[HSE06] PbSr2 in No. 62: computed direct gap Eg^dir = 0.28 eV
[optB86b-vdW] cotunnite-type strontium hydride in No. 62: magnetization M = 0.00 μ_B/atom
[r²SCAN+rVV10] Br6TeTl2 in No. 225: cell volume per atom = 32.5 Å³ per atom [experiment: Br6TeTl2 (P4/mnc): volume 33.10 Å³/atom (diffraction)]
[PBEsol, harmonic] MoGe2 in Pnma, element: Ge: Ge RMS thermal displacement per Cartesian direction at 298 K from PBEsol = 0.063 Å
[r²SCAN+rVV10] HfN2Zn in No. 166: computed direct gap Eg^dir = 2.41 eV
[rev-vdW-DF2] MgCd3Se4 in P-43m: crystal density = 4.96 g/cm3, formation energy ΔEcp relative to the most competing phases = 6 meV atom⁻¹
[HSE06] BaAg2GeS4 in I222: computed electronic band gap = 1.63 eV [experiment: BaAg2GeS4 (tetragonal, I-42m): band gap 2.02 eV]
[r2SCAN] SrLa4Ti4O15 in P321: electronic contribution to the dielectric constant from r2SCAN = 5.57
[r2SCAN] AlBMo MAB phase: planar-surface αs = 53 %, plasmonic figure of merit −ε′/ε″ at 250 nm = 0.08, optical reflectance for 250 nm light = 54 %, visible light transmittance of a film 10 nm thick = 24 %, difference in %R between polarizations (λ = 250 nm) = 6 points, intermediate principal plasma energy normalized to the largest = 0.72
[r2SCAN] Hf4PZn in No. 97: cell volume per atom = 18.5 Å³ per atom
[DD-r²SCANH with spin-orbit coupling] Ba2NbO6Tl in No. 225: computed electronic band gap = 4.30 eV
[r2SCAN] indium monosulfide in No. 58: crystal density = 4.91 g/cm3, formation energy ΔEcp relative to the most competing phases = -37 meV atom⁻¹, crystal binding energy relative to isolated atoms = 3.38 eV/atom [experiment: density 5.2 g/cm³ (orthorhombic, 298 K)]
[r2SCAN] ordered Mg0.6Zn0.4O in No. 139: ⟨ħω_LO⟩ = 77 meV
[phonons alone in r²SCAN, at 300 K] Cd2K2SbSn in No. 99: r2SCAN electron mean free path at 300 K = 15.3 nm
[r²SCAN+rVV10] CsCl-type sodium chloride: E_form = -1.99 eV/atom [experiment: NaCl (Fm-3m): formation enthalpy -412.8 kJ/mol (298 K)]
[Boltzmann equation in r²SCAN] Ac2MgO6Sn in No. 14, temperature: 300: lattice thermal conductivity (κxx + κyy + κzz)/3 at 300 K in r2SCAN = 3.58 W/mK
[r²SCAN+rVV10] F4NaPr in No. 143: cell volume per atom = 13.2 Å³ per atom
[r²SCAN+D4] AlAuS2 in No. 166: crystal density = 6.25 g/cm3, formation energy ΔEcp relative to the most competing phases = -47 meV atom⁻¹
[vdW-DF3-opt2] Ta2SeS5 in P21/m: E_form = -0.87 eV/atom
[DD-RSH-CAM with spin-orbit coupling] CdO5SiSn in No. 15: computed electronic band gap = 5.88 eV
[r2SCAN] Ga3Mg5 in No. 162: magnetization M = 0.00 μ_B/atom
[r²SCAN+rVV10] B2HgLi2 in No. 194: cell volume per atom = 12.6 Å³ per atom
[r2SCAN] B4Rh6Ti in No. 187: E_form = -0.34 eV/atom
[HSE06] lead chloride in No. 164: computed direct gap Eg^dir = 4.05 eV [experiment: PbCl2 (Pnma): band gap 4.86 eV (probably a direct gap, at an unstated temperature, from optical spectra, on microcrystals embedded in NaCl)]